{"formula": "InB5P6", "sg": "Cm", "xc": "DFT (PBE)", "volume per atom [Å³ per atom]": 14}
{"formula": "Ag", "sg": "Fm-3m", "xc": "rev-vdW-DF2", "volume per atom [Å³ per atom]": 17, "observed": "volume = 17.05 Å³/atom (293 K, diffraction)"}
{"formula": "Ga1 Mn1 Ni2", "sg": "#225", "case": "+1.5% (111) biaxial strain", "xc": "MACE-MPA-0 (machine-learned potential)", "volume per atom [Å³ per atom]": 13}
{"formula": "Hf1 N8 Ti7", "sg": "#10", "case": "-1% (100) biaxial strain", "xc": "PET-OMAD-S (machine-learned potential)", "volume per atom [Å³ per atom]": 9}
{"formula": "As4 S3 Te3", "sg": "#12", "xc": "PBE+D3(BJ)", "volume per atom [Å³ per atom]": 24}
{"formula": "Al1 Ga1 Sb2", "sg": "#156", "xc": "r2SCAN meta-GGA", "volume per atom [Å³ per atom]": 29}
{"formula": "Al2B3As5", "sg": "R3m", "xc": "r2SCAN meta-GGA", "volume per atom [Å³ per atom]": 17}
{"formula": "Mg3 S2 Se1", "sg": "#164", "xc": "PBE+D3(BJ)", "volume per atom [Å³ per atom]": 18}
{"formula": "Co1 Fe1 Ni1 Pt1", "sg": "#10", "xc": "SevenNet-0 (machine-learned potential)", "volume per atom [Å³ per atom]": 12}
{"formula": "Ge2SiN4", "sg": "Cc", "case": "-1.5% biaxial strain in the (001) plane", "xc": "PET-OMat-S (machine-learned potential)", "volume per atom [Å³ per atom]": 11}
{"formula": "TiTe2", "sg": "P63/mmc", "xc": "rev-vdW-DF2", "volume per atom [Å³ per atom]": 27, "observed": "TiTe2 (P-3m1): volume = 26.76 Å³/atom (diffraction)"}
{"formula": "Al2Au", "sg": "I4/mcm", "case": "+2.25% biaxial strain in the (110) plane", "xc": "PET-OMAD-S (machine-learned potential)", "volume per atom [Å³ per atom]": 17, "observed": "unstrained Al2Au (Fm-3m): volume = 18.00 Å³/atom (diffraction)"}
{"formula": "Cr2 Ge1 Si1 Te6", "sg": "#146", "xc": "rVV10", "volume per atom [Å³ per atom]": 29}
{"formula": "SnGe2C", "sg": "R3m", "xc": "DFT (PBEsol)", "volume per atom [Å³ per atom]": 19}
{"formula": "BaSrTi2O6", "sg": "Pmm2", "xc": "DFT (PBEsol)", "volume per atom [Å³ per atom]": 12}
{"formula": "Pd1 Pt1 Se2 Te2", "sg": "#6", "case": "[010] axis strained uniaxially by -1.2%", "xc": "MACE-MPA-0 (machine-learned potential)", "volume per atom [Å³ per atom]": 23}